{"compound": "Cu-Al compound CuAl3", "space_group": "P4/mmm", "method": "EAM (force field)", "cell volume per atom [Å^3/atom]": 14.1}
{"compound": "Ge3SiO8", "space_group": "R-3", "system": "-2.4% biaxial strain in the (0001) plane", "method": "rigid-ion Morse (force field)", "cell volume per atom [Å^3/atom]": 8.5}
{"compound": "CdZnSSe", "space_group": "P3m1", "system": "biaxial ε∥ = -2.25%, (0001) plane", "method": "LDA", "cell volume per atom [Å^3/atom]": 21.8}
{"compound": "La-Cu-Ni compound LaCu4Ni", "space_group": "Cmmm", "system": "biaxial ε∥ = -3%, (001) plane", "method": "CHGNet 0.3.0 (machine-learned potential)", "cell volume per atom [Å^3/atom]": 14.9}
{"compound": "YSc2GaN4 (yttrium scandium gallium nitride)", "space_group": "Cm", "system": "at p = 16 GPa", "method": "PET-OMat-S+D3(BJ) (machine-learned potential)", "cell volume per atom [Å^3/atom]": 10.9}
{"compound": "Sc3GaH12 (scandium gallium hydride)", "space_group": "R-3m", "method": "PBEsol", "cell volume per atom [Å^3/atom]": 15.8}
{"compound": "rhombohedral indium oxide", "system": "biaxial ε∥ = -1%, (0001) plane", "method": "PET-OMat-S+D3(BJ) (machine-learned potential)", "cell volume per atom [Å^3/atom]": 12.9, "observed": "unstrained In2O3 (R-3c): volume = 12.61 Å³/atom (diffraction)"}
{"compound": "Al6NP3Sb2", "space_group": "P3m1", "system": "at p = 1.5 GPa", "method": "PET-OMAD-S (machine-learned potential)", "cell volume per atom [Å^3/atom]": 20.7}
{"compound": "Fe-Co-Ni compound FeCoNi", "space_group": "P3m1", "system": "uniaxial strain ε = +3% along [0001]", "method": "SevenNet-l3i5 (machine-learned potential)", "cell volume per atom [Å^3/atom]": 11.0}
{"compound": "NbVO5", "space_group": "Cm", "system": "+3% biaxial strain in the (001) plane", "method": "PET-OMAD-S (machine-learned potential)", "cell volume per atom [Å^3/atom]": 13.3}
{"compound": "Fe-Co-Pt compound Fe2CoPt", "space_group": "R3m", "method": "PBE", "cell volume per atom [Å^3/atom]": 12.9}
{"compound": "Pd-Cu-Sn-Bi compound PdCuSnBi", "space_group": "P3m1", "method": "PBEsol", "cell volume per atom [Å^3/atom]": 20.3}
{"compound": "Li-Ba-Cd-Sn compound Li2Ba2Cd3Sn3", "space_group": "Cm", "system": "biaxial ε∥ = -0.75%, (100) plane", "method": "PBEsol", "remark": "doubtful: the k-mesh, or the interpolation on it, may be too coarse", "cell volume per atom [Å^3/atom]": 26.7}
{"compound": "aluminum tantalate", "space_group": "Cmc21", "system": "uniaxial strain ε = +1.5% along [001]", "method": "PET-OMat-S (machine-learned potential)", "cell volume per atom [Å^3/atom]": 12.3, "observed": "unstrained AlTaO4 (C2/m): volume = 11.73 Å³/atom (diffraction)"}
{"compound": "Pt-Li-Sn compound PtLi3Sn4", "space_group": "P2/m", "method": "PET-OMAD-S (machine-learned potential)", "remark": "doubtful: it relaxed to a cell whose proportions differ from the given one's by over 8%", "cell volume per atom [Å^3/atom]": 20.6}
{"compound": "Co7Cu3", "space_group": "P3m1", "method": "EAM (force field)", "cell volume per atom [Å^3/atom]": 11.3}
{"compound": "Ti6CN5", "space_group": "P2/m", "system": "biaxial ε∥ = +1.6%, (001) plane", "method": "PBEsol", "cell volume per atom [Å^3/atom]": 9.6}
{"compound": "orthorhombic iridium monosilicide", "method": "PET-OMAD-S (machine-learned potential)", "cell volume per atom [Å^3/atom]": 14.0, "observed": "volume = 13.99 Å³/atom (diffraction)"}
{"compound": "In2CO", "space_group": "P3m1", "method": "PBE", "cell volume per atom [Å^3/atom]": 17.0}
{"compound": "PdNi3Sn4", "space_group": "Pm", "system": "+2% biaxial strain in the (100) plane", "method": "LDA", "cell volume per atom [Å^3/atom]": 16.8}
{"compound": "CoNi2Si6 (cobalt nickel silicide)", "space_group": "P-3m1", "system": "uniaxial strain ε = -2.4% along [0001]", "method": "GFN1-xTB (tight binding)", "cell volume per atom [Å^3/atom]": 14.3}
{"compound": "GeSi3", "space_group": "P3m1", "method": "r2SCAN", "cell volume per atom [Å^3/atom]": 20.7}
{"compound": "Cd2Bi2S4IBr", "space_group": "Cm", "system": "biaxial ε∥ = +3.6%, (001) plane", "method": "r2SCAN", "cell volume per atom [Å^3/atom]": 27.6}
{"compound": "Hf2ZrWC4 (hafnium zirconium tungsten carbide)", "space_group": "C2/m", "system": "biaxial ε∥ = -0.5%, (100) plane", "method": "SevenNet-l3i5 (machine-learned potential)", "cell volume per atom [Å^3/atom]": 12.1}